## Ag1 Br1 Cl1 (space group P2₁/m), ε_[010] = +1%, uniaxial
r²SCAN+D3(BJ) results
longest Cl–neighbour distance in the first coordination sphere: 2.485 angstrom
average lateral strain: -0.382 %

## Nb2 Sb3 Si1 (space group P4̄m2)
r²SCAN-L results
density of states within about 0.2 eV of the Fermi energy: 0.316 states/eV per atom

## SrNi2Al3 (space group P6/mmm)
HSE results
calculated band gap Eg: 0.00 eV

## Al1 B2 Ga1 In1 N5 (space group Cm)
r²SCAN results
static relative permittivity: 17.6

## ordered Ge₀.₁₂₅Si₀.₈₇₅ (space group R3)
r²SCAN results
average volume per atom: 18.6 Å³/atom

## BaPtZn (space group P-6m2)
BLYP results
remark: without LO-TO splitting
top zone-centre optical mode: 160 cm-1

## RhCuAl2 (space group Fm-3m)
SCAN results
density of states within about 0.2 eV of the Fermi energy: 0.331 states/eV per atom
Fermi velocity averaged over the Fermi surface: 8.897 10⁵ m/s

## Al1 Li1 O6 Pb1 Sn1 (space group R3)
r²SCAN results
formation energy per atom: -2.01 eV per atom

## In1 Zr3 (space group P6₃/mmc)
HSE12s results
lowest q = 0 optical phonon frequency ν_opt (minus sign if imaginary): 102.3 cm-1

## K2CdTe2 (space group Ibam)
CAM-B3LYP results
calculated direct gap Eg,dir: 5.066 eV

## Ba1 Ge4 Ir4 Sr1 (space group Cmmm), fixed SrCaIr₄Ge₄ cell
GGA-PBEsol results
lowest q = 0 optical phonon frequency ν_opt (minus sign if imaginary): 87.76 cm-1

## Br3 Ca3 P1 (space group Pm3̄m)
HSE results
formation energy per atom: -1.96 eV per atom

## Ba1 I1 N1 Sr1 (space group P6₃mc)
r²SCAN results
remark: without LO-TO splitting
top zone-centre optical mode: 407 cm-1

## Br7 Rb1 Sc2 (space group Cmmm)
PET-MAD-S 1.6 (machine-learned potential) results
remark: without LO-TO splitting
top zone-centre optical mode: 204 cm-1

## Ag2 Ba2 S5 Sc2 Se1 (space group Cm)
r²SCAN results
mass density: 4.807 g/cc
avg. NN distance rNN: 2.681 angstrom
lattice parameter a: 17.16 angstrom
b lattice parameter: 3.956 angstrom
lattice parameter c: 8.541 angstrom
β (conventional cell): 102.5 deg

## Au3 Ge1 Sr2 (space group R3̄m), +1.5% (0001) biaxial strain
r²SCAN results
lowest q = 0 optical phonon frequency ν_opt (minus sign if imaginary): 33.11 cm-1

## Cu3Au-type MnPt₃, -1% (111) biaxial strain
OFR2 results
net magnetic moment μ: 1.07 Bohr magnetons per atom
experiment: MnPt3 (Pm-3m): net moment = 1.01 μB/atom (give or take 0.08, on a bulk sample)

## Ga2 O3 S3 Si2 (space group P1)
GGA-PBEsol results
hole eff. mass (directional harmonic avg.): 1.265 m0
modulus of rigidity (Hill average): 28.24 GPa
polycrystalline Young's modulus (Hill): 71.86 GPa
polycrystalline Poisson's ratio ν (Hill average): 0.272
longitudinal sound speed in the polycrystalline material: 5.040 km/s

## Cu1 Na2 S4 Ta1 (space group I4̄2m)
mBJ results
remark: doubtful
electron effective mass: 0.87 m0

## B1 Ga1 Ta2 (space group P6₃/mmc)
r²SCAN results
density of states within about 0.2 eV of the Fermi energy: 0.204 states/eV per atom

## Au1 Zr1 (space group P4/nmm)
r²SCAN results
electrical resistivity at 300 K: 15.8 micro-ohm cm

## Mg1 Sn3 (space group Pm3̄m)
GGA-PBEsol results
lowest q = 0 optical phonon frequency ν_opt (minus sign if imaginary): 44.27 cm-1

## Ga1 Hf1 Pd1 Ru1 (space group I4̄m2)
PBEsol+DMFT results
largest screened d-shell local moment in the paramagnetic phase: 0.027 Bohr magnetons
maximum equal-time d-shell moment: 1.448 Bohr magnetons
quasiparticle mass enhancement factor m*/mb: 1.060

## C1 Ge2 Si7 (space group R3m)
HSE results
density of states within about 0.2 eV of the Fermi energy: 0.022 states/eV per atom

## Cu3 O2 Tl1 (space group P3̄m1)
TASK results
calculated direct gap Eg,dir: 1.440 eV

## rock-salt ZrN (space group Fm-3m), -2.4% biaxial strain in the (111) plane
LAK results
remark: doubtful
strain energy Es: 19.67 meV/atom

## F4 Mo1 N2 (space group P1̄), ε_[100] = -1.6%, uniaxial
rVV10 results
largest on-site spin moment: 1.197 Bohr magnetons
strain energy Es: 1.613 meV/atom
axial stress under uniaxial loading (tensile positive): -1.981 GPa

## WSnO4 (space group P213)
DFT-LDA results
remark: doubtful: it includes the strain energy of another functional's geometry
formation energy per atom: -2.10 eV per atom
experiment: WSnO4 (phase not stated): formation enthalpy = -1163 kJ/mol (298 K)

## Ba8 O1 P4 S1 (space group C2/m)
HSE results
average distance d_avg from O to the 6 nearest atoms: 2.757 angstrom
average distance d_avg from S to the 6 nearest atoms: 2.996 angstrom

## TiCuGe (space group P-62m)
GGA-PBEsol results
lowest q = 0 optical phonon frequency ν_opt (minus sign if imaginary): 120.1 cm-1

## Al2 In2 N1 P3 (space group Amm2), fixed In₂Al₂NAs₃ cell
HSE results
lowest q = 0 optical phonon frequency ν_opt (minus sign if imaginary): 51.45 cm-1

## Cs2 I4 Se1 (space group I4/mmm)
HISS results
remark: doubtful
hole eff. mass (directional harmonic avg.): 4.495 m0